compound; symmetry; system; functional; volume per atom [Å^3/atom]; experiment
15R-SiC; R3m; +0.8% [1-100] uniaxial strain; GFN1-xTB (tight binding); 11; unstrained SiC (P3m1): volume 10.34 Å³/atom (diffraction)